DFT results

## kesterite ZnCu2GeS4
revTPSS results
calculated largest spacing between adjacent energy levels near the Fermi level: 0.703 eV
calculated occupied-unoccupied gap: 0.703 eV
lab value: band gap = 2.25 eV (single crystal, spectroscopic ellipsometry at room temperature)

## α-quartz SiO2 (P3_221, no. 154), gold incorporated on the silicon sublattice, 8.33% Au
HSEsol results
calculated largest spacing between adjacent energy levels near the Fermi level: 2.805 eV
calculated occupied-unoccupied gap: 1.081 eV
net magnetic moment of the simulation cell (spin only): 1 Bohr magnetons
maximum site-projected spin moment: 0.291 Bohr magnetons
lab value: undoped SiO2 (quartz, P3121): band gap = 9.0 eV (approximate)

## Ga4Al4TeSe7 (P3m1), Zn substituting for Ga (site 2 of 4), 1 in 16
rVV10 results
remark: doubtful: the moment doesn't fit the electron count, so bands are partly filled on this k-mesh
calculated largest spacing between adjacent energy levels near the Fermi level: 0.576 eV
calculated occupied-unoccupied gap: 0.000 eV

## RbMgCrF6 (P312), Mn substituting for Cr, 1 in 6
HSE06 results
remark: doubtful
calculated largest spacing between adjacent energy levels near the Fermi level: 3.502 eV

## cotunnite HfO2, manganese incorporated on the hafnium sublattice, 1 in 8
HSE06 results
calculated largest spacing between adjacent energy levels near the Fermi level: 3.309 eV
calculated occupied-unoccupied gap: 3.309 eV
net magnetic moment of the simulation cell (spin only): 3 Bohr magnetons
lab value: undoped HfO2 (phase not stated): band gap = 6.0 eV

## triclinic In2S3 (P-1, no. 2), bismuth incorporated on the sulfur sublattice (site 1 of 3), 1 in 18
HSE06 results
calculated largest spacing between adjacent energy levels near the Fermi level: 0.515 eV
calculated occupied-unoccupied gap: 0.000 eV
lab value: undoped In2S3 (I41/amd): band gap = 2.1 eV

## orthorhombic B8N3P4As (Pmm2, no. 25)
LDA results
calculated largest spacing between adjacent energy levels near the Fermi level: 0.510 eV
calculated occupied-unoccupied gap: 0.510 eV

## trigonal AlGa2N3 (P3m1, no. 156), carbon incorporated on the nitrogen sublattice (site 2 of 6), 16.7% C
HSEsol results
remark: doubtful
calculated largest spacing between adjacent energy levels near the Fermi level: 1.156 eV
net magnetic moment of the simulation cell (spin only): 0.120 Bohr magnetons
maximum site-projected spin moment: 0.062 Bohr magnetons
lab value: AlGa2N3 (alloy, P63mc): band gap = 4.09 eV (film, photoluminescence peak)

## ferroelectric RbH2PO4 (Fdd2), neutral Rb vacancy, 32-atom cell
r2SCANh results
calculated largest spacing between adjacent energy levels near the Fermi level: 6.034 eV
calculated occupied-unoccupied gap: 0.314 eV
net magnetic moment of the simulation cell (spin only): 1 Bohr magnetons
maximum site-projected spin moment: 0.224 Bohr magnetons

## rutile SnO2 (P4_2/mnm, no. 136), ruthenium incorporated on the tin sublattice, 1 in 8
PBEsol results
calculated largest spacing between adjacent energy levels near the Fermi level: 0.289 eV
calculated occupied-unoccupied gap: 0.289 eV
lab value: undoped SnO2 (P42/mnm): band gap = 3.6 eV (300 K, optical)

## monoclinic Al3In5P3As5 (Pm, no. 6)
HSE06 results
calculated largest spacing between adjacent energy levels near the Fermi level: 1.530 eV
calculated occupied-unoccupied gap: 1.530 eV

## InNbO4 (P2/c)
r2SCAN0 results
calculated largest spacing between adjacent energy levels near the Fermi level: 5.934 eV
calculated occupied-unoccupied gap: 5.934 eV

## monoclinic CuGe2As3 (Cc, no. 9), silicon incorporated on the germanium sublattice (site 1 of 2), 1 in 12
HSE06 results
remark: doubtful: the cell isn't fully relaxed
calculated largest spacing between adjacent energy levels near the Fermi level: 0.263 eV
calculated occupied-unoccupied gap: 0.263 eV

## cubic RuYb2H6 (Fm-3m, no. 225)
HSE06 results
remark: 4f levels left out
calculated largest spacing between adjacent energy levels near the Fermi level: 4.030 eV
calculated occupied-unoccupied gap: 4.030 eV

## monoclinic Al2Ga2PAs3 (Cm, no. 8)
DD-RSH-CAM results
calculated largest spacing between adjacent energy levels near the Fermi level: 2.076 eV
calculated occupied-unoccupied gap: 2.076 eV

## rhombohedral Li5HF4 (R-3m, no. 166), chlorine incorporated on the fluorine sublattice (site 1 of 2), 1 in 16
B1WC results
calculated largest spacing between adjacent energy levels near the Fermi level: 6.216 eV
calculated occupied-unoccupied gap: 6.216 eV

## monoclinic Ga6InAs7 (Cm, no. 8), bismuth incorporated on the arsenic sublattice (site 5 of 7), 1 in 21
HSE06 results
calculated largest spacing between adjacent energy levels near the Fermi level: 0.755 eV
calculated occupied-unoccupied gap: 0.755 eV

## trigonal Al2Ga6Se5S3 (P3m1, no. 156)
DD-r2SCANH results
calculated largest spacing between adjacent energy levels near the Fermi level: 2.154 eV
calculated occupied-unoccupied gap: 2.154 eV

## CaGe2O5 (P-1)
GW (G₀W₀@r2SCAN) results
calculated largest spacing between adjacent energy levels near the Fermi level: 5.187 eV
calculated occupied-unoccupied gap: 5.187 eV

## 1T-SnSe2 (P-3m1), Mo substituting for Sn, 1 in 9
HSE06 results
calculated largest spacing between adjacent energy levels near the Fermi level: 0.249 eV
calculated occupied-unoccupied gap: 0.000 eV
lab value: undoped SnSe2 (P-3m1): band gap = 1.21 eV (300 K, piezoreflectance)

## AgHgSBr (Pmma), Au substituting for Hg (site 1 of 2), 25% Au
r2SCAN results
calculated largest spacing between adjacent energy levels near the Fermi level: 1.520 eV
calculated occupied-unoccupied gap: 0.000 eV

## α-MoTe2, selenium incorporated on the tellurium sublattice, 2.78% Se
RS-DDH results
calculated largest spacing between adjacent energy levels near the Fermi level: 1.072 eV
calculated occupied-unoccupied gap: 1.072 eV
lab value: undoped MoTe2 (2H, P63/mmc): band gap = 1.0 eV (bulk, indirect)

## rhombohedral WSc6O12 (R-3, no. 148), sodium incorporated on the scandium sublattice, 8.33% Na
HSE06 results
calculated largest spacing between adjacent energy levels near the Fermi level: 2.278 eV
calculated occupied-unoccupied gap: 1.685 eV
net magnetic moment of the simulation cell (spin only): 2 Bohr magnetons
maximum site-projected spin moment: 0.559 Bohr magnetons

## monoclinic Ag2ThBa2Se5 (C2/m, no. 12), lanthanum incorporated on the barium sublattice, 1 in 6
rev-vdW-DF2 results
calculated largest spacing between adjacent energy levels near the Fermi level: 0.897 eV
calculated occupied-unoccupied gap: 0.000 eV

## W3MoS2Se6 (Cm), neutral Se interstitial, 24-atom cell
GFN1-xTB (tight binding) results
remark: doubtful: the cells may differ in a second way, such as a distortion that only some of them made, so their differences needn't come from the stated change
calculated largest spacing between adjacent energy levels near the Fermi level: 0.643 eV
calculated occupied-unoccupied gap: 0.643 eV

## tetragonal CoRb5TeO2 (P4/mmm, no. 123), neutral rubidium vacancy (10-fold site), 36-atom cell
r2SCAN results
calculated largest spacing between adjacent energy levels near the Fermi level: 0.741 eV
calculated occupied-unoccupied gap: 0.000 eV

## Cd3SeTe2 (P63mc)
r2SCAN+D3(BJ) results
calculated largest spacing between adjacent energy levels near the Fermi level: 0.791 eV
calculated occupied-unoccupied gap: 0.791 eV

## beta-KP2SbSe6, neutral phosphorus vacancy (site 2 of 2), 40-atom cell
CAM-B3LYP results
calculated largest spacing between adjacent energy levels near the Fermi level: 3.918 eV
calculated occupied-unoccupied gap: 3.918 eV
net magnetic moment of the simulation cell (spin only): 1 Bohr magnetons
maximum site-projected spin moment: 0.464 Bohr magnetons

## scheelite-type SrMoO4 (I41/a), Ba substituting for Sr, 1 in 8
HSE06 results
calculated largest spacing between adjacent energy levels near the Fermi level: 5.277 eV
calculated occupied-unoccupied gap: 5.277 eV

## rhombohedral AuNa2Rb3Sb2 (R-3m, no. 166)
HSE06 results
calculated largest spacing between adjacent energy levels near the Fermi level: 1.379 eV
calculated occupied-unoccupied gap: 1.379 eV

## H2CuFe2As2O10 (P-1), neutral O vacancy (next to 1 H), 34-atom cell
PBEsol results
remark: not the ground state; doubtful
calculated largest spacing between adjacent energy levels near the Fermi level: 0.541 eV
calculated occupied-unoccupied gap: 0.541 eV

## monoclinic InLuBa2Se5 (P2_1, no. 4)
PBEsol results
calculated largest spacing between adjacent energy levels near the Fermi level: 1.105 eV
calculated occupied-unoccupied gap: 1.105 eV